First-principles data

Compound  Space group  System  Theory  Result  experiment
orthorhombic Sc₂O₂S  No. 71  -  OFR2  formation energy -3.17 eV per atom  Sc2O2S (hexagonal, P63/mmc): formation enthalpy -1828 kJ/mol (298 K)
rhombohedral CaGa₂As₂O₇  No. 155  -  evGW0@r²SCAN  theoretical band gap 6.56 eV  -
MgZnO2  P4/nmm  -3% biaxial strain in the (001) plane  DFT-HSE06  theoretical smallest direct gap 4.878 eV  MgZnO2 (alloy, P63mc): band gap 4.5 eV (film)
tetragonal Y₂ZrP₃  No. 139  (001) in-plane biaxial strain of +1%  DFT-HSE06  density of states within about 0.2 eV of the Fermi level 0.232 states/eV per atom; energy relative to the unstrained cell 3.453 meV/atom; mean in-plane stress, positive in tension 2.626 GPa  -
MgHg2ZnTe4  P3m1  +1.12% shear strain between [11-20] and [0001]  PET-OMat-S (machine-learned potential)  energy relative to the unstrained cell 0.163 meV/atom; shear stress 0.137 GPa  -
TiHfZr2  P4/mmm  on the lattice of ScHfZr2  DFT-HSE06  theoretical band gap 0.00 eV  -
tetragonal Zr₃FeRh₂  No. 123  -  TM  density of states within about 0.2 eV of the Fermi level 0.828 states/eV per atom; spin polarisation near the Fermi level 18.52 %; largest spin moment on one atom 1.293 μB  -
monoclinic CdAsS₂Br  No. 12  -  vdW-DF  theoretical band gap 1.05 eV  -
orthorhombic NiSb₂  No. 58  -  DFT-PBEsol  volume 20.6 Å³ per atom  volume 19.00 Å³/atom (diffraction)
orthorhombic Y₂Pt₂Cu  No. 71  -  PET-OMat-S (machine-learned potential)  volume 20.4 Å³ per atom  -
Zr3Ti6CN2  C2/m  +2.4% biaxial strain in the (001) plane  DFT-r2SCAN  volume 15.9 Å³ per atom  -
TiWCoCu  Pmmm  -1% uniaxial strain along [001]  DFT-r2SCAN  longest distance from Ti to its first shell of neighbours 2.706 Å  -